Calculated properties

Within GW (G0W0 from PBE), YCl3 [P63/m] is found to have a calculated band-gap energy of 6.16 eV.
spinel Hf3N4 was studied in rSCAN, where its calculated band-gap energy equals 1.30 eV. Measurements on Hf3N4 (I-43d) find a band gap of 2.05 eV (soft X-ray absorption and emission spectroscopy).
ScGa2In3N6 [C2/m] was studied in PBE0, where its calculated band-gap energy equals 2.79 eV.
Within DFT (LDA), T-phase BiFeO3 (P = 2 GPa) is found to have a calculated band-gap energy of 0.16 eV.